Calculated properties

r²SCAN gives orthorhombic ordered ScAgAl$_{0.75}$In$_{0.25}$ [Imm2] an atomic volume of 19.3 Å³/atom.
PBEsol gives tetragonal SrLu$_2$S$_2$H$_4$ [I4/mmm] an atomic volume of 14.1 Å³/atom.
HISS gives tetragonal TaPt [P4/mmm] a computed band-gap energy of 0.00 eV. When TaPt (phase not stated) is measured, the band gap is 0 eV (a metal, no gap).
HSE06 gives cubic VMnIn$_2$ [F$\bar{4}$3m] an enthalpy of formation of 0.28 eV/atom.
PBEsol gives tetragonal ordered Cs$_{1.5}$Rb$_{0.5}$PdH$_4$ [P$\bar{4}$] an incompressibility of 13 GPa.
MACE-MPA-0 (machine-learned potential) gives hexagonal Sc$_3$GaC [P6$_3$/mmc] a lowest zone-center optical phonon frequency (negative if imaginary) of 65.99 cm-1.
SG4 gives monoclinic ordered Cd$_{0.4}$Hg$_{0.4}$Zn$_{0.2}$Se [Cm] (+1.5% biaxial strain parallel to (001)) (remark: without LO-TO splitting) a top zone-centre optical mode of 205 cm-1.
HSEsol predicts that monoclinic ordered BeSiP$_{1.5}$As$_{0.5}$ [C2] has a computed smallest valence-to-conduction band gap at the same k-point of 1.691 eV.
r²SCAN predicts that hexagonal delafossite ScCuO$_2$ (uniaxial strain ∥ [0001]: -2%) has a length of lattice vector a of 3.240 angstrom, a unit cell dimension c of 11.12 angstrom, a crystallographic density D$_x$ of 4.613 g/cm^3, a mean nearest-neighbour distance of 1.878 angstrom, a smallest first-neighbour distance of oxygen of 1.799 angstrom and a d$_{max}$ from O to its first coordination shell of 1.799 angstrom. When unstrained ScCuO2 (P63/mmc) is measured, a = 3.218, c = 11.405 Å (250 K, diffraction).
PET-MAD-S 1.6 (machine-learned potential) gives monoclinic CuZr$_2$ [C2/m] a lowest zone-center optical phonon frequency (negative if imaginary) of 84.75 cm-1.
r²SCAN predicts that tetragonal Ti$_4$C$_5$ [I4/m] has an atomic volume of 11.2 Å³/atom.
r²SCAN predicts that CaMnCr4Se8 [F-43m] (-0.5% uniaxial strain along [111]) has a highest spin moment of any atom of 4.436 Bohr magnetons, an E$_{strained}$ − E$_{unstrained}$ of 0.115 meV/atom and an axial stress under uniaxial loading (tensile positive) of -0.322 GPa.
HSE06 predicts that cubic Zr$_4$PdPt$_3$Ge$_4$ [P$\bar{4}$3m] has a computed band-gap energy of 1.29 eV.
r²SCAN predicts that ZnGeO3 [C2/m] has a crystallographic density D$_x$ of 5.904 g/cm^3, a mean nearest-neighbour distance of 1.848 angstrom, a length of lattice vector a of 12.36 angstrom, a b-axis lattice constant of 2.981 angstrom, a unit cell dimension c of 5.886 angstrom and a lattice angle β of the conventional cell of 105.2 deg.
r²SCAN predicts that orthorhombic RuAl$_2$ [Fddd] has an atomic volume of 13.7 Å³/atom.
HSE06 gives cubic Ag$_2$CuIn [F$\bar{4}$3m] a near-Fermi-level density of states (DOS, window half-width ≈ 0.2 eV) of 0.224 states/eV per atom and a mean carrier speed at the Fermi energy of 15.65 10⁵ m/s.
PET-OMat-S (machine-learned potential) predicts that Mg2HgO3 [Cmcm] (remark: without LO-TO splitting) has a top zone-centre optical mode of 519 cm-1.
LAK gives CaF2-type CoSi$_2$ an atomic volume of 12.7 Å³/atom. Experimentally, it has a volume of 12.87 Å³/atom (diffraction).
MS0 predicts that monoclinic K$_2$CaIBr$_3$ [Cm] (uniaxial strain ∥ [010]: +1%) has an E$_{strained}$ − E$_{unstrained}$ of 0.304 meV/atom and an axial stress under uniaxial loading (tensile positive) of 0.305 GPa.
PET-OMat-S (machine-learned potential) gives rhombohedral Co$_3$RuGeSi$_3$ [R3] a single-crystal elastic constant C44 of 95.04 GPa, a polycrystalline Poisson's ratio ν (Hill average) of 0.294, a longitudinal wave velocity of the polycrystalline aggregate of 6.505 km/s, a speed of sound (shear waves, polycrystal) of 3.514 km/s and an elastic Debye temperature θ$_D$ of 511.6 K.
AM05 predicts that tetragonal ordered LiCl$_{0.5}$I$_{0.5}$ [I$\bar{4}$2d] (-1.5% biaxial strain parallel to (001)) has an average ε$_∞$ of 2.937, an isotropically averaged refractive index n(λ → ∞) of 1.714 and a Δn (n$_e$ − n$_o$) of 0.011.
DD-r²SCANH+SOC gives Ba3P2O8 [R-3m] a computed smallest valence-to-conduction band gap at the same k-point of 8.848 eV.
LDA predicts that Zr3C2 [P-3m1] has an enthalpy of formation of -0.82 eV/atom.
PET-OMat-S (machine-learned potential) gives rhombohedral ordered Cd$_{0.2}$Hg$_{0.6}$Zn$_{0.2}$Se [R3m] an enthalpy of formation of -0.36 eV/atom.